Simulation summary

* C (No. 227), recoiling C atom, PKA bonded to 4 C, 184-atom supercell, T = 0 K, recoil about 3° off [100] and 52° from the direction to a bonded neighbor, impact parameter 0.2 Å with the C atom 3.5 Å ahead, single trajectory at a PKA energy of 32.6 eV: RPBE on r²SCAN geometries (remark: not checked against measurements; run without spin, though a magnetic state lies lower) stored energy of the relaxed damage 18.24 eV
* iron–cesium neutral-atom pair in isolation, lowest state found, referenced to the free atoms: scalar-relativistic MP2 (remark: not checked against measurements; less sure, as one determinant describes the pair poorly; far from CCSD(T), as second order isn't enough) pair potential V(r) at r = 1.8 Å 3.834 eV
* hydroxylated m-ZrO2(-111), bridging OH coverage 4.5 nm⁻², tetrakis(dimethylamido)molybdenum adsorbed, 1.33 nm² of surface per supercell: optB88-vdW//r²SCAN+rVV10 (remark: not checked against measurements; includes a rearrangement of the surface) E_ads of the molecule (negative = bound) -1.38 eV
* amorphous InGaZnO4 generated with a cooling rate of 3 K/ps, Zn atom (neighbours O at 1.92, 2.13 and 2.14 Å; H at 1.64 Å; nearest metal In at 2.95 Å; 1.64 Å from the defect) at an O vacancy holding one H (charge +1; as H on metal; the missing O was bonded to 1 In, 1 Ga and 2 Zn; nearest metals Zn at 1.8 Å, In at 2.2 Å, Zn at 2.3 Å, Zn at 3.0 Å and Ga at 3.1 Å): HSE06 ΔSCF on r²SCAN geometries (remark: not checked against measurements; a learned potential made the glass; without the cell's charged background, about 0.2 eV higher per unit of positive charge) Zn 2p core-level binding energy shift relative to the Zn average in the defect-free film 0.28 eV
* B-doped layered hexagonal GaN (8.33% of cation sites, layers held flat), Ga44B4N48 SQS supercell, one configuration, coherent with wurtzite (0001) at -3% biaxial strain: HSE06 on r²SCAN+rVV10 geometries (remark: not checked against measurements) energy above the wurtzite film 528.7 meV per formula unit
* Pbcn-phase ZrO2 with Sn substituting 37.5% of the cations, σ = 0, single SQS configuration, Zr20Sn12O64: r²SCAN (remark: not checked against measurements) short lattice constant of the pseudocubic cell 4.919 Å, intermediate pseudocubic lattice constant 5.223 Å, longest edge of the pseudocubic cell 5.719 Å
* pristine Rh(111) surface, reaction OH* → O* + H* (ligand's decomposition on a metal; following H2O → OH* + H), slab model with a 0.99 nm² lateral cell: r²SCAN+rVV10 (remark: r2SCAN+rVV10's magnetism here may be an artefact) activation barrier 1.14 eV, E_a,rev 1.34 eV
* gas-phase reaction Ga(EtCp)3 → Ga(EtCp)2 + EtCp: r²SCAN-D4//PBE0-D3(BJ) (remark: not checked against measurements) bond dissociation enthalpy, ΔH_298 238.4 kJ/mol
* cubic Hf3N4 (No. 220): rev-vdW-DF2 V/N 10.7 Å3/atom [experimental value: volume 10.75 Å³/atom (diffraction)]
* reaction Ti(N(CH3)2)(NH2)(Cp)* + H* → Ti(NH2)(Cp)* + HN(CH3)2* on N/Ti-terminated TiN(100): optB88-vdW//rev-vdW-DF2 (remark: the same calculation in rev-vdW-DF2 missed its lab check; the saddle is only one stage's, and another may be higher; DFT didn't follow the whole path) transition-state energy relative to the separately adsorbed reactants 1.53 eV
* OH-terminated amorphous Al2O3 (7.2 OH nm⁻²), TiCl4 adsorbed, 1.11 nm² of surface per supercell: r²SCAN+rVV10 (remark: one patch of a glass that a learned potential made; the slab has a lower form) μ_cell(after adsorption) − μ_cell(before adsorption), positive for the positive end outward -0.45 e Å, ΔE_ZPE of adsorption 0.05 eV, ΔS_ads (harmonic, 250 °C, 1 bar) -188 J/(mol K)
* bare Si(100), with buckled dimers (p(2×2)), C atom (in C2H5S; bonded to 3 H and C) of reacted EtSH (split into C2H5S (on Si) and H (on Si)), coverage 0.85 per nm²: HSE06 ΔSCF on r²SCAN+rVV10 geometries (remark: its lab check passed, but had no case like this; other products may be lower) C 1s core ionization energy (relative to the vacuum level of the surface with no adsorbate, calibrated using one experimental peak) 290.05 eV
* reaction Mo(PF3)4(g) + e⁻ → Mo(PF3)3⁺(g) + PF3⁻(g) + e⁻: r²SCAN-D4//ωB97X-D3(BJ) (remark: not checked against measurements) E_th (thermochemical, 0 K) 9.84 eV
* SiCl4* → SiCl3* + Cl* on Co(0001): RPBE//rev-vdW-DF2 (remark: DFT didn't follow the whole path; the reactant is unbound in this method, so this means little) activation barrier relative to the adsorbed reactant 1.07 eV
* amorphous oxide with a metal composition of In:Ga:Zn = 4:2:3, Ga atom (bonded to 5 O at 1.84 to 2.10 Å), undefected host, quenched structure no. 2: r²SCAN with semicore states (remark: such values missed their lab check; a learned potential made the glass) ⁷¹Ga quadrupolar coupling constant C_Q 13.5 MHz
* 180° domain wall on (010) in polar orthorhombic (Pca21) Hf0.5Zr0.5O2, with the tetragonal pattern kept and the polar layers in register, cations ordered in planes that alternate along c: r²SCAN+rVV10 (remark: not checked against measurements) γ_DW 368.6 mJ/m², coherent domain-wall motion barrier per step, with O kept in its cation tetrahedron 42.5 mJ/m², lattice depinning field of a rigid domain wall at 0 K for the path keeping oxygen in its cation tetrahedron 2.9 MV/cm, change in polarization across the wall, with oxygen staying in its cation tetrahedron 107.8 μC/cm², expansion perpendicular to the domain wall 9 pm